{"formula": "titanium indium nitride Ti2InN", "sg": "R3m, No. 160", "xc": "OFR2", "calculated band-gap energy [eV]": 0.00, "expt.": "Ti2InN (Cr2AlC type, P63/mmc): band gap 0 eV (a metal, no gap)"}
{"formula": "Cu5Ag3", "sg": "Amm2", "xc": "HSE", "calculated band-gap energy [eV]": 0.00}
{"formula": "Cd2ZnSeTe2", "sg": "I-4m2", "case": "+1.2% shear strain between [001] and [100]", "xc": "HSE", "calculated band-gap energy [eV]": 1.47}
{"formula": "BaCu2GeS3Se", "sg": "P1", "case": "-2% biaxial strain in the (100) plane", "xc": "HSE", "calculated band-gap energy [eV]": 1.78}
{"formula": "tungsten titanium boride W2TiB2", "sg": "P4/mbm, No. 127", "xc": "HSE", "calculated band-gap energy [eV]": 0.00}
{"formula": "BeZnIBr3", "sg": "P1, No. 1", "xc": "HSE06+D3", "calculated band-gap energy [eV]": 4.99}
{"formula": "Ca2Rh3Ni2B4", "sg": "Fmmm", "xc": "r²SCAN", "calculated band-gap energy [eV]": 0.00}
{"formula": "β-Y2Si2O7", "sg": "C2/m", "case": "+2% biaxial strain in the (001) plane", "xc": "HSE", "calculated band-gap energy [eV]": 6.30}
{"formula": "tantalum chromium carbide TaCrC", "sg": "P3m1, No. 156", "case": "under biaxial strain of +1.5% in the (11-20) plane", "xc": "AM05", "calculated band-gap energy [eV]": 0.00}
{"formula": "galena (PbS)", "xc": "HSE", "calculated band-gap energy [eV]": 0.87, "expt.": "band gap 0.41 eV (bulk)"}
{"formula": "Mg2OS", "sg": "Pmmn, No. 59", "case": "under biaxial strain of +0.8% in the (001) plane", "xc": "GGA-PBEsol", "calculated band-gap energy [eV]": 3.10}
{"formula": "AlLaSn intermetallic", "sg": "P63/mmc, No. 194", "xc": "HSE", "calculated band-gap energy [eV]": 0.00}
{"formula": "RbLi2InBr4Cl2", "sg": "P-1, No. 2", "xc": "DFT-LDA", "calculated band-gap energy [eV]": 2.94}
{"formula": "BaCaNiSbO6", "sg": "F-43m, No. 216", "xc": "HSE", "calculated band-gap energy [eV]": 0.00}
{"formula": "InTe-II", "case": "under biaxial strain of -2.4% in the (111) plane", "xc": "WC", "calculated band-gap energy [eV]": 0.00, "expt.": "unstrained InTe (tetragonal TlSe-type, I4/mcm): band gap 0.4 eV (77 K, scanning tunnelling spectroscopy)"}
{"formula": "TiPt2 intermetallic", "sg": "I4/mmm, No. 139", "xc": "MS-B86bl", "calculated band-gap energy [eV]": 0.00}
{"formula": "BaZn2GaSn", "sg": "I4mm", "xc": "DFT-LDA", "calculated band-gap energy [eV]": 0.00}
{"formula": "Cu2Ga2STe3", "sg": "C2, No. 5", "case": "under biaxial strain of -1% in the (001) plane", "xc": "DFT-LDA", "calculated band-gap energy [eV]": 0.35}
{"formula": "scandium titanium palladium nitride ScTi2PdN", "sg": "I4/mcm, No. 140", "xc": "HSE", "calculated band-gap energy [eV]": 0.00}
{"formula": "Cu3AsS4", "sg": "P-43m", "case": "+2% biaxial strain in the (111) plane", "xc": "HSE", "remark": "doubtful", "calculated band-gap energy [eV]": 0.35, "expt.": "unstrained Cu3AsS4 (phase not stated): band gap 1.24 eV (298 K)"}
{"formula": "Cs2KRbAu2P2", "sg": "Pm, No. 6", "xc": "GW (G₀W₀@r2SCAN)", "calculated band-gap energy [eV]": 1.71}
{"formula": "scandium germanide ScGe2", "sg": "Cmcm, No. 63", "case": "[001] axis strained uniaxially by +3.6%", "xc": "GGA-PBEsol", "calculated band-gap energy [eV]": 0.00, "expt.": "unstrained ScGe2 (Cmcm): band gap 0 eV (a metal, no gap)"}
{"formula": "10H-SiC", "sg": "P3m1", "xc": "DD-r2SCANH", "calculated band-gap energy [eV]": 3.26, "expt.": "SiC (3C): band gap 2.3 eV (indirect; same value listed for 0 K and room temperature)"}
{"formula": "barium copper indium sulfide BaCu2InS4", "sg": "I222, No. 23", "xc": "HSE", "calculated band-gap energy [eV]": 0.00}
{"formula": "VAu3", "sg": "P4/mmm", "xc": "HSE", "remark": "not the ground state; doubtful", "calculated band-gap energy [eV]": 0.00}
{"formula": "scandium indium nitride Sc3InN4", "sg": "I4/mmm, No. 139", "xc": "HSE", "calculated band-gap energy [eV]": 1.62}
{"formula": "SrLaAgSe3", "sg": "C2/m", "xc": "DD-RSH-CAM+SOC", "calculated band-gap energy [eV]": 2.00}
{"formula": "MgZnGeS4", "sg": "I-4, No. 82", "case": "[110] axis strained uniaxially by -2.4%", "xc": "HSE", "calculated band-gap energy [eV]": 3.47}
{"formula": "scandium gallium aluminum nitride ScGaAl2N4", "sg": "P-42m, No. 111", "xc": "DD-PBE0", "calculated band-gap energy [eV]": 4.37}
{"formula": "molybdenum tantalum vanadium carbide Mo2TaVC4", "sg": "R-3m, No. 166", "xc": "DFT-LDA", "calculated band-gap energy [eV]": 0.00}
{"formula": "cesium lanthanum bismuth sulfide Cs2LaBiS4", "sg": "P2/m, No. 10", "xc": "PBEsol+D3(BJ)", "calculated band-gap energy [eV]": 1.86}
{"formula": "LaFeSi3", "sg": "Fmm2", "xc": "GGA-PBEsol", "calculated band-gap energy [eV]": 0.00}